First-principles data

crystal & space group & system & theory & remark & result & measured \\
\hline
GaAlO3 & R3c & +3% uniaxial strain along [0001] & SevenNet-l3i5 (machine-learned potential) & - & elastic strain energy 8.595 meV/atom; uniaxial stress (tension positive) 9.850 GPa & - \\
SrZrO3 & Pnma & +1.5% uniaxial strain along [010] & DFT (PBEsol) & - & first-shell Zr bond distance (max.) 2.116 Å; avg. transverse strain εT -0.374 % & - \\
ordered Ge₀.₆Si₀.₄ & R-3m & - & DFT (PBEsol) & doubtful: the gap is so narrow that the bands may be inverted & directionally averaged hole effective mass (harmonic mean) 0.109 m₀ & - \\
Co₄PtGe & P-6m2 & on the lattice of Co4NiGe & DFT (PBEsol) & - & average nearest-neighbor distance 2.328 Å; mean distance between the platinum site and the 11 closest atoms 2.474 Å & - \\
ordered Sc₀.₅Al₀.₅N & Cm & - & SCAN & - & me* 1.07 m₀ & - \\
Ta6NbC7 & R-3m & - & PET-MAD-S 1.6 (machine-learned potential) & without LO-TO splitting & highest phonon wavenumber at q = 0 (without LO–TO splitting) 618 cm^-1 & - \\
GdYCo₄B₄ & P4/mmm & - & PBE+U & - & magnetization M 0.71 Bohr magnetons per atom & - \\
half-Heusler TiNiSb & - & - & DFT-LDA & - & ΔHf -0.58 eV/atom & - \\
MnNi₂Ge₂ & Cmcm & - & DFT-LDA & doubtful & volume per atom 12.7 Å3/atom & - \\
Cd6SSe5 & P3m1 & +2.25% shear strain between [0001] and [11-20] & DFT (PBE) & - & average nearest-neighbor distance 2.652 Å; shortest Se–X distance (X in the first shell) 2.672 Å; first-shell Se bond distance (max.) 2.693 Å & - \\
B2 MgSc & Pm-3m & +1.6% uniaxial strain along [110], other dimensions held & MS2 & - & near-Fermi-level density of states (DOS, window half-width ≈ 0.2 eV) 1.059 states/eV per atom; mean Fermi velocity ⟨vF⟩ 3.674 10⁵ m/s & - \\
AlBNAs & Pmm2 & - & PET-OMat-S (machine-learned potential) & - & ΔHf -0.21 eV/atom & - \\
LaAgTi₂O₆ & P4/mmm & +2.4% biaxial strain in the (001) plane & DFT (PBE) & doubtful & directionally averaged hole effective mass (harmonic mean) 1.708 m₀ & - \\
ordered Cd₀.₅Zn₀.₅S₀.₅Se₀.₅ & P3m1 & at 4 GPa & PET-OMAD-S (machine-learned potential) & - & volume per atom 22.2 Å3/atom & - \\
ordered Sc₀.₈Al₀.₂N & Immm & - & r2SCAN meta-GGA & - & vt (polycrystal) 6.227 km s⁻¹; Debye temperature from elastic wave velocities 925.6 K & - \\
ScSb3Se4Te2 & R3m & +2% uniaxial strain along [0001] & PBE+D3(BJ) & - & me* 0.16 m₀ & - \\
NaLi3H8N4 & C2 & at 1.5 GPa & DFT (PBEsol) & - & me* 0.52 m₀ & - \\
Au₂CuSn₃ & P-3m1 & +0.75% uniaxial strain along [0001] & DFT (PBEsol) & - & near-Fermi-level density of states (DOS, window half-width ≈ 0.4 eV) 0.345 states/eV per atom; elastic strain energy 0.513 meV/atom; uniaxial stress (tension positive) 1.022 GPa & - \\
GeVN₂F₂ & Pm & - & r2SCAN meta-GGA & - & maximum site-projected spin moment 0.837 μ_B & - \\
Hf₄N₃ & I4/mmm & - & SevenNet-l3i5 (machine-learned potential) & - & volume per atom 13.3 Å3/atom & - \\
K₂TlBiCl₆ & Fm-3m & - & DFT (PBEsol) & - & directionally averaged hole effective mass (harmonic mean) 0.170 m₀ & - \\
alpha-quartz GeO₂ & P3₁21 & +1.2% biaxial strain in the (0001) plane & HSE06@PBE & - & calculated minimum direct band gap 5.300 eV & unstrained GeO2 (hexagonal, quartz type, P3121): band gap 6.6 eV \\
InAlO3 & C2/m & - & MACE-MPA-0 (machine-learned potential) & - & lowest Γ-point phonon frequency excluding acoustic modes (imaginary reported as negative) -29.98 cm^-1 & - \\
Hf2Nb2TiC5 & R3m & - & SevenNet-l3i5 (machine-learned potential) & - & elastic tensor component C44 188.1 GPa; Poisson's ratio νH in the Hill approximation 0.233; longitudinal wave speed cL in a polycrystal 7.214 km s⁻¹; vt (polycrystal) 4.256 km s⁻¹; Debye temperature from elastic wave velocities 620.0 K & - \\
ordered Sn₀.₅Si₀.₅O₂ & C2 & +3% uniaxial strain along [001] & DFT (PBE) & - & volume per atom 18.0 Å3/atom & - \\
Nb₃Ga₂ & P4/mbm & - & DFT (PBEsol) & - & crystal density 8.445 g/cm3; average nearest-neighbor distance 2.566 Å; unit-cell edge length a 6.876 Å; cell parameter along the c axis 3.478 Å; mean first-shell distance ⟨R⟩ for the Nb site 2.819 Å & a = 6.922, c = 3.5 Å (diffraction) \\
ReSSe & - & nanosheet & DFT (PBEsol) & doubtful & work function Φ 4.90 eV & - \\
ordered In₀.₅Ga₀.₅P₀.₅As₀.₅ & P3m1 & - & r2SCAN+D3(BJ) & doubtful: the gap is so narrow that the bands may be crossed or inverted & calculated minimum direct band gap 0.066 eV & - \\
ramsdellite MnO₂ & - & -1.5% biaxial strain in the (001) plane & DFT (PBE) & - & directionally averaged hole effective mass (harmonic mean) 1.713 m₀; maximum site-projected spin moment 2.575 μ_B; elastic strain energy 4.326 meV/atom; average in-plane normal stress (+ tensile, − compressive) -4.259 GPa & unstrained MnO2 (P42/mnm): ordered moment 2.34 μB (for Mn) \\
CoCuSbP & P3m1 & -1% biaxial strain in the (11-20) plane & SevenNet-0 (machine-learned potential) & - & elastic strain energy 1.359 meV/atom; average in-plane normal stress (+ tensile, − compressive) -1.405 GPa & - \\
CeZrNi4 & F-43m & -2% biaxial strain in the (001) plane & DFT (PBEsol) & - & crystal density 9.295 g/cm3; average nearest-neighbor distance 2.554 Å; shortest Zr–X distance (X in the first shell) 2.844 Å; first-shell Zr bond distance (max.) 3.003 Å; strain perpendicular to the (001) plane 2.273 % & - \\
cubic ScN & - & +4.5% biaxial strain in the (001) plane & DFT (PBE) & - & lowest Γ-point phonon frequency excluding acoustic modes (imaginary reported as negative) 120.6 cm^-1 & - \\